DFT results

crystal; space group; system; theory; remark; result; observed
ScIr2B2; Fddd; -; r²SCAN; -; incompressibility 212 GPa; -
Sc2Os12P7; P-6; -; anisotropic Eliashberg theory in r²SCAN; -; anisotropic Eliashberg T_c (r2SCAN) 1.4 K; -
TiBi2H; R3m; -; optB86b-vdW; -; net magnetic moment μ 0.00 μ_B/atom; -
Sc6NiTe2; P-62m; -; r²SCAN, with independent particles; -; "film extinction coefficient at 365 nm 2.17; film refractive index at 365 nm 2.40"; -
Th3Sb2As2; I213; -; r²SCAN+rVV10; -; "shear modulus G 50 GPa; Young's modulus of elasticity 128 GPa"; -
Ba2Cu2CoO2S2; I4/mmm; -; r²SCAN; -; "maximum on-site magnetic moment 2.38 μ_B; J_s 0.00 T"; ordered moment 4.45 μB (for Co, powder neutron diffraction)
β-magnesium molybdate; -; -; r²SCAN0; -; calculated VBM–CBM gap 6.46 eV; band gap 4.97 eV (single crystal, optical absorption edge)
CdZn4Se5; I-4m2; -; Boltzmann equation in r²SCAN+rVV10; -; "Wigner coherence term as a fraction of the total lattice thermal conductivity at 300 K (r2SCAN, Boltzmann transport) 2.00 %; ratio of maximum to minimum directional lattice thermal conductivity at 300 K from the Boltzmann transport equation with the r2SCAN functional 1.62; worst-direction phonon thermal conductivity k_ph at 300 K (Boltzmann transport, r2SCAN) 5.03 W/(m K); average phonon broadening relative to mode frequency at 300 K from the BTE with the r2SCAN functional 1.50 %; average κ_lat (r2SCAN+vdW, 300 K) 7.1 W/(m K)"; -
4Ha-niobium diselenide; -; -; r²SCAN+rVV10; -; formation energy from the elements -1.01 eV atom⁻¹; -
ThOs2SiC; Cmcm; -; the Boltzmann equation for a metal (r²SCAN, scaled by Ziman's formula, with PBEsol's spin-orbit correction); -; Ziman resistivity ρ_e-ph at T = 77 K (r²SCAN plus SOC correction, if any) 8.66 uOhm cm; -
CaC2-type barium peroxide; -; -; r²SCAN; -; net magnetic moment μ 0.00 μ_B/atom; -
AcAs; Fm-3m; -; r²SCAN; -; "shear modulus G 41 GPa; Young's modulus of elasticity 101 GPa"; -
Y3ZrN4; Cmmm; -; G0W0 from r²SCAN; a lower bound; "G0W0 hole lifetime at 2 eV 32.9 fs; hot-hole inelastic mean free path λ_h at 2 eV from one-shot GW 13.2 nm"; -
calcio-olivine (dicalcium silicate); -; (100) surface; r²SCAN; -; ionization potential (IP) 4.55 eV; -
Mn3FeS6; R-3; -; HSE; -; calculated VBM–CBM gap 0.00 eV; -
Cu2BeSiTe4; I-4; -; HSE; -; calculated E_g^dir 1.68 eV; -
NbMo2O6; P42/mnm; -; r²SCAN; -; "maximum on-site magnetic moment 0.95 μ_B; J_s 0.00 T"; -
nickel orthosilicate spinel; -; -; r²SCAN+U; -; incompressibility 224 GPa; bulk modulus 227 GPa (single crystal, single-crystal X-ray diffraction in a diamond cell)
Bi3InS6; R3m; -; AMSET without the carriers' screening of phonons (r²SCAN's bands fitted to HSE06's, with spin-orbit coupling); -; "relative contribution of polar optical phonons to hole scattering in the pure crystal at 900 K 92 %; best-to-worst-axis S²σ ratio at 900 K from AMSET, at the hole concentration that maximises the best-axis S²σ 3.0; peak thermoelectric power factor (PF) for holes along the most favorable axis calculated with AMSET at 900 K 5.8 μW/(cm K²); electrical conductivity σ computed with AMSET for 10¹⁹ cm⁻³ hole doping at 900 K 4 S/cm; hole mobility at p = 10¹⁹ cm⁻³ and 900 K (AMSET) 3 cm² V⁻¹ s⁻¹"; -
CdGa4As4S; R3m; temperature: 300, grain: 20; GGA-PBEsol; -; c-axis lattice thermal conductivity at 300 K (BTE, PBEsol) 9.95 W/(m K); -
sinhalite (MgAlO(BO3)); -; -; r²SCAN; -; electronic dielectric permittivity ε_el (r2SCAN meta-GGA) 2.86; -
LiBS3; P21/c; -; r²SCAN+rVV10; -; calculated VBM–CBM gap 2.10 eV; -
Zr4TaN4; I4/m; -; r²SCAN+rVV10, for the best-conducting or the mean polarisation; above a zero of ε1 at 0.48 eV that is too damped to count; lowest plasmon energy for the most conductive or the average polarisation 15.53 eV; -
CuMgO2; Cmme; -; r²SCAN+U; -; "maximum on-site magnetic moment 0.62 μ_B; J_s 0.00 T; min(E_non-FM) − E_FM -101 meV per magnetic atom"; -
Bi10Te3; R-3m; -; r²SCAN+rVV10; -; "thermal-conductivity-weighted median phonon mean free path at 300 K from r2SCAN BTE calculations 17.5 nm; r2SCAN BTE 4ph share of heat-carrying phonon scattering at T = 300 K 26.0 %; gain in phonon thermal conductivity at 300 K on removing isotope scattering (r2SCAN with a dispersion correction) 0.2 %"; -
PrFe4B4; P42/n; (100) surface; r²SCAN; -; surface energy per unit area 2.01 J/m²; -
hexagonal close-packed palladium; -; (0001) surface; r²SCAN; -; work function φ 5.26 eV; Pd (Fm-3m): work function 5.22 eV (polycrystal, photoelectric effect)
strontium germanate; R-3; -; r²SCAN; -; calculated VBM–CBM gap 4.26 eV; SrGeO3 (cubic perovskite, Pm-3m): band gap 2.8 eV
Ba2Mn2O5; Ama2; -; r²SCAN+U; -; "shear modulus G 57 GPa; Young's modulus of elasticity 142 GPa"; -
Bi(SeO3)Cl; P212121; -; BSE on r²SCAN; -; "linear dichroism in O K-edge XAS 4.08 Mb; BSE core-exciton binding energy of the first O K-edge peak 1.6 eV"; -
Bi2SbSe4; C2/m; (40-1) surface; r²SCAN+rVV10; -; surface energy per unit area 0.16 J/m²; -
farringtonite magnesium phosphate; -; -; HSE; -; cell volume per atom 12.3 A^3/atom; volume 12.24 Å³/atom (296 K, diffraction)